At the PBEsol level, As2CuU in P4/nmm, No. 129 (biaxially strained by +1.5% in the (001) plane) shows a strain component in the direction normal to (001) of -1.866 %.
At the HSEsol level, Ni5Ti in C2/m, No. 12 shows a theoretical energy band gap of 0.00 eV.
According to rVV10, C2HCl5 in Pnma, No. 62 (at 2 GPa) has a theoretical energy band gap of 4.07 eV.
According to LDA (VWN), Au2Rh7 in P-31m, No. 162 has an average DOS within approximately ±0.2 eV of the Fermi level of 1.687 states/eV per atom.
At the r2SCAN level, GaMn6Si5Zr in P-6m2, No. 187 shows a crystallographic density D_x of 6.091 g/cc, a mean nearest-neighbour (NN) spacing of 2.473 angstrom, a lattice parameter a of 4.986 angstrom, a c-axis lattice parameter of 7.991 angstrom and an average distance from the Si site to the atoms in its nearest-neighbour shell of 2.581 angstrom.
Experimentally, unstrained VSe (P63/mmc) has a volume of 16.59 Å³/atom (diffraction). According to r2SCAN, vanadium monoselenide in P63/mmc, No. 194 (biaxially strained by +2.4% in the (10-10) plane) (remark: not the ground state) has a V/N of 19.8 A^3/atom.
At the PBEsol+D3(BJ) level, Mg3Cu4In in I4/mmm (remark: doubtful: it includes the strain energy of another functional's geometry) shows a formation energy from the elements of -0.09 eV atom⁻¹.
According to r2SCAN+SOC, CsLuTe2 in P63/mmc, No. 194 has a directionally averaged hole effective mass (harmonic mean) of 0.364 mₑ.
According to r2SCAN, As3Sr2Zn2 in C2/m, No. 12 has a theoretical energy band gap of 0.33 eV.
At the LDA level, PoCl2 in P4/mmm (started as P4/mmm) shows a formation energy from the elements of -0.44 eV atom⁻¹.
At the SevenNet-0 (machine-learned potential) level, TiWIr6 in P-6m2 (remark: without LO-TO splitting) shows an ω_max(Γ) of 191 cm⁻¹.
At the PET-OMat-S (machine-learned potential) level, PtRh6 in C2/m, No. 12 ([010] axis strained uniaxially by +1.6%) shows a V/N of 14.3 A^3/atom.